When Ti3HfCN3 in P4/mmm, No. 123 is calculated with PET-OMat-S (machine-learned potential), the volume is 10.4 Å³/atom.
We ran r2SCAN on In3GaAl2Sb5P in Cm, No. 8 and found that its onset of strong absorption (10 per μm) is 1.727 eV, its reflectance at 589 nm is 41.59 %, its refractive index at 589 nm is 4.330, its extinction coefficient at 589 nm is 1.114, its refractive index at 193 nm is 0.855 and its extinction coefficient at 193 nm is 2.260.
When CaIn2Sb in P4/mmm, No. 123 (at the lattice parameters of CaIn2Bi) is calculated with LAK (remark: doubtful), the mean Fermi velocity is 7.298 10⁵ m/s.
When Ca2Pd3AgGa4 in P-4m2 (+0.5% biaxial strain in the (001) plane) is calculated with mBEEF, the density of states within about 0.2 eV of the Fermi level is 0.509 states/eV per atom.
When Co3Pt2Fe3 in R-3m, No. 166 is calculated with PBEsol, the formation energy is 0.04 eV/atom.
When PdSnS in Pca21, No. 29 is calculated with r2SCAN, the shear modulus (Hill average) is 50.64 GPa, the Young's modulus (Hill average) is 130.8 GPa, the Poisson's ratio (Hill average) is 0.291, the longitudinal speed of sound in a polycrystal is 4.866 km/s and the transverse speed of sound in a polycrystal is 2.642 km/s.
We ran PBEsol on CaCuO2 in Cmmm and found that its formation energy is -1.79 eV/atom.
We ran rVV10 on C6H2B2Cl2O4 in P-1, No. 2 (remark: doubtful: two programs disagree under rVV10) and found that its mean electron effective mass is 2.24 m_e.
When VFe2 in I4/mmm, No. 139 is calculated with LDA, the density of states within about 0.2 eV of the Fermi level is 0.841 states/eV per atom, the mean Fermi velocity is 2.987 10⁵ m/s, the spin polarisation near the Fermi level is -0.97 % and the largest spin moment on one atom is 1.687 μB.
When InAl2P3 in C2/m, No. 12 is calculated with PBEsol, the volume is 22.4 Å³/atom.
We ran PBEsol on Ge3Si in Imm2, No. 44 and found that its lattice constant a is 3.964 Å, its lattice constant b is 13.05 Å, its lattice constant c is 6.847 Å, its density is 4.611 g/cm³ and its mean distance to the nearest neighbour is 2.413 Å.
When MnZn7 in R-3m, No. 166 is calculated with PBEsol, the net magnetic moment is 0.00 μB/atom.
When FrK2Ag3Sb2 in R-3m, No. 166 is calculated with PBEsol, the volume is 31.8 Å³/atom.
We ran LDA on ZrNi2P2 in I4/mmm, No. 139 and found that its density of states within about 0.2 eV of the Fermi level is 0.352 states/eV per atom.
When Y4Ag4Se3STe4 in Pm, No. 6 is calculated with r²SCAN+SOC (remark: doubtful: it includes the strain energy of another functional's geometry), the formation energy is -1.28 eV/atom.
When Ti2Se3Te in P-6m2, No. 187 (uniaxially strained by +2.4% along [0001], zero transverse strain) is calculated with r²SCAN+D3(BJ), the density of states within about 0.4 eV of the Fermi level is 0.535 states/eV per atom, the energy relative to the unstrained cell is 0.969 meV/atom and the uniaxial stress, positive in tension is 0.701 GPa.
We ran PBEsol on zinc fluorotitanate in Fm-3m, No. 225 and found that its Poisson's ratio (Hill average) is 0.335, its longitudinal speed of sound in a polycrystal is 6.631 km/s, its transverse speed of sound in a polycrystal is 3.304 km/s and its elastic Debye temperature is 451.2 K.
When Na2LiCa6N3Se3 in C2/m, No. 12 is calculated with HSE06, the theoretical band gap is 1.79 eV.
We ran PBEsol on Sr2Pt3LiAs4 in P-4m2, No. 115 and found that its volume is 19.6 Å³/atom.
When Ti2Pt3S4Se6 in P3m1, No. 156 (2 GPa) is calculated with HSE06+D3(BJ), the theoretical band gap is 0.00 eV.
When Sc3AuIn2 in P4/mmm is calculated with TPSS, the formation energy is -0.57 eV/atom.
When Sm6O6TeS2 in P-31m is calculated with HSE06, the largest spin moment on one atom is 4.903 μB.
We ran rVV10 on NbSn3SSe7 in P3m1, No. 156 and found that its formation energy is -0.41 eV/atom.
We ran SevenNet-l3i5 (machine-learned potential) on LuAuO2 in R-3m, No. 166 and found that its elastic constant C44 is 11.58 GPa and its Poisson's ratio (Hill average) is 0.391.
When SrHOF in P63mc, No. 186 (sheared by +1.5% between the [1-100] and [11-20] axes) is calculated with WC, the mean electron effective mass is 0.48 m_e.
We ran PET-OMat-S (machine-learned potential) on BaMoBiO6 in P312, No. 149 and found that its shear modulus (Hill average) is 24.83 GPa, its Young's modulus (Hill average) is 66.70 GPa, its elastic constant C11 is 142.9 GPa, its elastic constant C12 is 93.40 GPa, its elastic constant C13 is 41.03 GPa and its elastic constant C33 is 71.59 GPa.
We ran PET-OMat-S (machine-learned potential) on IrRuNi4Al6 in I4mm, No. 107 and found that its volume is 12.6 Å³/atom.
We ran LDA on face-centered cubic argon and found that its theoretical band gap is 8.11 eV. Experimentally, it has a band gap of 14.2 eV (exciton series limit in absorption and reflection).
We ran r2SCAN on CrPb in P213, No. 198 (remark: not the ground state) and found that its net magnetic moment is 2.04 μB/atom.
We ran HSE06+D3 on BiNS2F6 in Cmmm, No. 65 (remark: doubtful) and found that its hole mass (harmonic mean over directions) is 1.495 m_e.
We ran r2SCAN on V2MnPd9 in P4/mmm, No. 123 (at the lattice parameters of Nb2MnPd9) and found that its mean distance to the nearest neighbour is 2.728 Å and its mean distance from the V site to its 12 nearest neighbours is 2.765 Å.
We ran r²SCAN+D3(BJ) on C5FeO5 in C2/c (remark: doubtful) and found that its shortest distance from O to its first shell of neighbours is 1.140 Å.